1. Si7C [Pmm2], under uniaxial strain of +2.4% in the [010] direction, other dimensions fixed: hybrid DFT (HSE06) computed electronic band gap 0.17 eV
2. RbKH2Cl4 [I422]: DFT (r2SCAN) calculated density 2.231 g/cm^3, average nearest-neighbour interatomic distance 2.001 Å, a 7.021 Å, lattice parameter c 8.107 Å, K–neighbour distance averaged over the 8 closest atoms 3.336 Å, Rb–neighbour distance averaged over the 8 closest atoms 3.336 Å
3. PdAuAgIn2 [P3m1]: DFT (r2SCAN) E_f -0.24 eV/atom
4. CaScB4 [P6/mmm]: PET-OMat-S (machine-learned potential) wavenumber of the lowest-lying optical phonon at the Brillouin zone centre (negative if imaginary) 197.0 cm^-1
5. Sc2HfCu2 [P-3m1]: HSEsol volume 19.0 Å3/atom
6. RuRhZnSn [F-43m]: HISS DOS within ~0.2 eV of EF 0.206 states/eV per atom, mean Fermi speed 10.86 10⁵ m/s
7. inverse spinel Mg2SnO4 [Imma]: MACE-MPA-0 (machine-learned potential) E_f -2.42 eV/atom
8. Ti4IrPt [P4/mmm]: DFT-PBEsol (remark: without LO-TO splitting) maximum zone-center phonon frequency (no LO-TO splitting) 345 cm^-1
9. Ta3B4 [Immm]: r²SCAN+rVV10+SOC volume 10.2 Å3/atom [experiment: volume = 10.30 Å³/atom (diffraction)]
10. Rb3WO3F3 [R3]: CHGNet 0.3.0+D3(BJ) (machine-learned potential) C44 12.94 GPa, Poisson's ratio from the Hill-averaged bulk and shear moduli 0.346, longitudinal sound velocity vl (polycrystalline) 3.155 km/s, isotropic aggregate VS 1.530 km/s, Debye temperature derived from elastic moduli 190.8 K
11. PtNi7 [Fm-3m]: DFT-PBEsol DOS within ~0.2 eV of EF 1.585 states/eV per atom, spin polarization near the Fermi level -75.79 %, maximum site-projected spin moment 0.774 Bohr magnetons
12. Cu3Al3SiSe8 [P-4]: DFT-PBEsol Debye temperature derived from elastic moduli 290.1 K
13. Mg2PbSnTe4 [P2/m]: PET-MAD-S 1.6 (machine-learned potential) Hill shear modulus 23.31 GPa, Young's modulus E in the Hill approximation 59.06 GPa, Poisson's ratio from the Hill-averaged bulk and shear moduli 0.267, longitudinal sound velocity vl (polycrystalline) 3.464 km/s, isotropic aggregate VS 1.954 km/s, Debye temperature derived from elastic moduli 208.1 K
14. Nb3Mo [Cmcm]: DFT-PBEsol Debye temperature derived from elastic moduli 278.4 K [experiment: Nb3Mo (alloy, Im-3m): Debye temperature = 305 K (calorimetric, low-temperature specific heat)]
15. Ta3Mo [P4/nmm]: MACE-MPA-0 (machine-learned potential) E_f -0.11 eV/atom
16. tetragonal scheelite BiVO4, under biaxial strain of +1% in the (001) plane: WC computed electronic band gap 2.05 eV